Simulation summary

At the PET-MAD-S 1.6 (machine-learned potential) level, ferroelectric lithium tantalate shows a mean atomic volume of 10.5 Å^3/atom. When it is measured, the volume is 10.57 Å³/atom (293 K, diffraction). According to MACE-MPA-0+D3(BJ) (machine-learned potential), Al₄Te₂SeS in No. 156 (at 2 GPa) has a mean atomic volume of 24.9 Å^3/atom. According to DFT (r2SCAN), Ga₃PSb₂ in No. 119 has a mean atomic volume of 25.8 Å^3/atom. According to MACE-MPA-0 (machine-learned potential), CaCoSi2O6 in C2/c (-2% uniaxial strain along [010]) has a mean atomic volume of 11.5 Å^3/atom. Experimentally, unstrained CaCoSi2O6 (C2/c) has a volume of 11.09 Å³/atom (diffraction). According to PET-OMAD-S+D3(BJ) (machine-learned potential), PbCsCl₂Br perovskite in No. 123 (+2.4% biaxial strain in the (100) plane) has a mean atomic volume of 37.3 Å^3/atom. At the PET-OMAD-S (machine-learned potential) level, chalcopyrite CuInSe2 in I-42d (-1% uniaxial strain along [001]) shows a mean atomic volume of 24.1 Å^3/atom. When unstrained CuInSe2 (I-42d) is measured, the volume is 24.29 Å³/atom (diffraction). According to DFT-PBEsol, InTlI₂ in No. 123 has a mean atomic volume of 34.8 Å^3/atom. According to SevenNet-l3i5 (machine-learned potential), PbLi₂TeO₆ in No. 146 has a mean atomic volume of 11.4 Å^3/atom. At the GFN1-xTB (tight binding) level, In₅P₄As in No. 160 shows a mean atomic volume of 26.9 Å^3/atom. At the PET-OMAD-S (machine-learned potential) level, Ti₂ZrN₃ in No. 10 (+1.2% uniaxial strain along [010]) shows a mean atomic volume of 10.2 Å^3/atom. According to GFN1-xTB (tight binding), WMo3Se8 in Pmm2 (-0.75% biaxial strain in the (010) plane) (remark: doubtful: it relaxed to a cell whose proportions differ from the given one's by over 8%) has a mean atomic volume of 19.5 Å^3/atom. At the CHGNet 0.3.0 (machine-learned potential) level, TaPO₅ in No. 15 (-3.6% biaxial strain in the (100) plane) shows a mean atomic volume of 12.8 Å^3/atom. As measured, unstrained TaPO5 (P21/c) has a volume of 14.08 Å³/atom (diffraction). At the PET-MAD-S 1.6 (machine-learned potential) level, Sn₄Ge₃Si₅ in No. 8 (at 8 GPa) shows a mean atomic volume of 24.1 Å^3/atom. According to DFT-PBE, PdNi3GeSi3 in Pm (-1.5% biaxial strain in the (100) plane) has a mean atomic volume of 13.2 Å^3/atom. At the DFT-PBE level, AgCu4As3S4 in Pm (-0.75% biaxial strain in the (001) plane) shows a mean atomic volume of 20.1 Å^3/atom. According to PET-OMAD-S (machine-learned potential), Al4As3Sb in R3m (-1% biaxial strain in the (0001) plane) has a mean atomic volume of 24.0 Å^3/atom.